When cubic CdS (space group No. 216) ((110) biaxial strain, ε = -0.5%) is calculated with GGA-PBEsol, the volume per atom is 24.7 Å³ per atom. As measured, unstrained CdS (F-43m) has a volume of 24.81 Å³/atom (diffraction).
We ran GW (G₀W₀@PBE) on MgZnSe2 (space group P-4m2) and found that its computed bandgap is 3.07 eV.
We ran PBE0 on ZnTe (space group No. 216) ((001) biaxial strain, ε = +2.4%) and found that its computed direct gap E<sub>g</sub>,dir is 2.290 eV. In experiments on unstrained ZnTe (sphalerite, F-43m), the band gap is 2.2 eV.
We ran GGA-PBEsol on AgCu3As4S4 (space group Pm) and found that its volume per atom is 19.9 Å³ per atom.
When ordered In<sub>0.5</sub>Al<sub>0.5</sub>N (space group No. 31) ((001) biaxial strain, ε = -3%) is calculated with GGA-PBE, the average electron effective mass is 0.18 m_e.
We ran GGA-PBEsol on InSc<sub>4</sub>YN<sub>6</sub> (space group No. 8) and found that its minimum distance from Sc to its nearest neighbors is 2.176 angstrom and its maximum first-shell bond length around scandium is 2.337 angstrom.
When InTe (space group No. 194) (at the lattice parameters of InSe) is calculated with PBE+D3(BJ), the B<sub>0</sub> is 60 GPa. When InTe (I4/mcm) is measured, the bulk modulus is 28.7 GPa (high-pressure diffraction).
When GaCoK<sub>2</sub>F<sub>7</sub> (space group No. 74) is calculated with PBE+U, the volume per atom is 14.9 Å³ per atom.
When In<sub>2</sub>SmLu (space group No. 225) is calculated with GGA-PBE (remark: not the ground state), the computed bandgap is 0.00 eV.
When CuAu-ordered Ga<sub>0.5</sub>Al<sub>0.5</sub>N (space group No. 115) ((001) biaxial strain, ε = -2%) is calculated with MACE-MPA-0+D3(BJ) (machine-learned potential) (remark: without LO-TO splitting), the highest phonon wavenumber at q = 0 (without LO–TO splitting) is 740 cm^-1.
When Ti<sub>2</sub>ZrN<sub>3</sub> (space group No. 139) ((001) biaxial strain, ε = -2%) is calculated with PET-MAD-S 1.6 (machine-learned potential) (remark: without LO-TO splitting), the highest phonon wavenumber at q = 0 (without LO–TO splitting) is 621 cm^-1.
We ran PBE+D3(BJ) on AuSbS<sub>2</sub> (space group No. 12) (at 1 GPa) and found that its volume per atom is 20.1 Å³ per atom.
We ran GGA-PBE on γ-MoC (space group P-6m2) (at 6 GPa) and found that its a is 2.899 angstrom, its length of lattice vector c is 2.815 angstrom, its mass density is 8.750 g/cm^3, its mean NN distance is 2.187 angstrom, its minimum distance from Mo to its nearest neighbors is 2.187 angstrom and its maximum first-shell bond length around molybdenum is 2.187 angstrom. When MoC (γ, Bh, P-6m2) at ambient pressure is measured, a = 2.91, c = 2.82 Å. When MoC (γ, hexagonal, P-6m2) at ambient pressure is measured, the density is 8.65 g/cm³.
We ran r²SCAN on ordered Sn<sub>0.5</sub>Si<sub>0.5</sub>O<sub>2</sub> (space group No. 51) (at 4.5 GPa) and found that its computed bandgap is 3.29 eV.
We ran GGA-PBEsol on BiHgAgS<sub>3</sub> (space group No. 9) and found that its hole eff. mass (directional harmonic avg.) is 0.573 m_e.
When LiInO2 (space group R-3m) is calculated with TPSS (remark: doubtful: it includes the strain energy of another functional's geometry), the structural energy difference relative to the P4/mmm form is -250.8 meV/atom.
We ran MEAM (force field) on hcp Ir (space group No. 194) (at 10 GPa) (remark: without LO-TO splitting) and found that its highest phonon wavenumber at q = 0 (without LO–TO splitting) is 290 cm^-1.
When ordered PbS<sub>0.5</sub>Te<sub>0.25</sub>Se<sub>0.25</sub> (space group No. 6) is calculated with rVV10, the computed bandgap is 0.35 eV.
We ran PET-MAD-S 1.6 (machine-learned potential) on ordered In<sub>0.375</sub>Al<sub>0.625</sub>P (space group No. 156) and found that its formation energy per atom is -0.57 eV/atom.
We ran r²SCAN on Mo<sub>2</sub>VSc (space group No. 10) and found that its DOS within ~0.2 eV of E<sub>F</sub> is 0.921 states/eV per atom and its mean Fermi speed is 4.000 10⁵ m/s.
We ran r²SCAN+D3(BJ) on InSc<sub>2</sub>YN<sub>4</sub> (space group No. 119) ((001) plane strained biaxially by +1.5%, remaining dimensions unchanged) and found that its energy difference ΔE with respect to the unstrained lattice is 7.627 meV/atom and its average in-plane stress (tensile positive) is 6.284 GPa.
When ScInO3 (space group R3c) (at 12 GPa) is calculated with AM05, the average electron effective mass is 0.41 m_e.
When ordered W<sub>0.75</sub>Mo<sub>0.25</sub>Se<sub>2</sub> (space group No. 44) ((010) biaxial strain, ε = -2.25%) is calculated with PBE+D3(BJ), the a is 3.207 angstrom, the b is 25.77 angstrom, the length of lattice vector c is 5.554 angstrom, the mass density is 9.255 g/cm^3, the mean NN distance is 2.521 angstrom and the minimum distance from Se to its nearest neighbors is 2.516 angstrom.
When akimotoite (MgSiO3) (space group R-3) is calculated with GGA-PBEsol, the structural energy difference relative to the Imm2 form is -134.3 meV/atom.
When NbZrCSi (space group No. 160) is calculated with vdW-DF-cx (remark: doubtful: it includes the strain energy of another functional's geometry), the formation energy per atom is -0.65 eV/atom.
When ordered Cu<sub>2</sub>Sb<sub>0.5</sub>As<sub>0.5</sub> (space group No. 99) is calculated with PET-MAD-S 1.6 (machine-learned potential), the lowest Γ-point phonon frequency excluding acoustic modes (imaginary reported as negative) is 52.85 cm^-1.
When Sr<sub>5</sub>As<sub>3</sub>H (space group No. 193) is calculated with GGA-PBEsol, the volume per atom is 26.6 Å³ per atom. In experiments on Sr5As3H (P63/mcm), the volume is 27.93 Å³/atom (diffraction).
We ran EAM (force field) on PdCoNi (space group P-6m2) and found that its polycrystalline shear modulus in the Voigt-Reuss-Hill approximation is 47.93 GPa, its Young's modulus (Voigt–Reuss–Hill average) is 130.3 GPa, its ν<sub>VRH</sub> is 0.359, its longitudinal sound velocity v<sub>l</sub> (polycrystalline) is 4.704 km/s, its transverse sound velocity v<sub>t</sub> of the polycrystalline aggregate is 2.205 km/s and its Debye temperature from elastic constants is 317.7 K.
When Al<sub>6</sub>Ta<sub>3</sub>Hf<sub>3</sub>C<sub>10</sub> (space group No. 156) (at 10 GPa) is calculated with r²SCAN, the volume per atom is 11.0 Å³ per atom.
When TlCl (space group No. 221) is calculated with LDA, the transverse sound velocity v<sub>t</sub> of the polycrystalline aggregate is 1.350 km/s and the Debye temperature from elastic constants is 153.0 K. Experimentally, it has a transverse speed of sound of 1.159 km/s (CsCl type, 298 K, Hill average from single-crystal constants, ultrasonic pulse) and a Debye temperature of 126 K (cubic, single crystal).
We ran rigid-ion Morse (force field) on cuprite Cu<sub>2</sub>O (strained +2.25% in shear between [001] and [110]) and found that its energy difference ΔE with respect to the unstrained lattice is 0.405 meV/atom and its shear stress τ is 0.436 GPa.
When ordered Sc<sub>0.125</sub>Ga<sub>0.375</sub>Al<sub>0.5</sub>N (space group No. 6) is calculated with PET-MAD-S 1.6 (machine-learned potential), the polycrystalline shear modulus in the Voigt-Reuss-Hill approximation is 101.2 GPa and the Young's modulus (Voigt–Reuss–Hill average) is 257.9 GPa.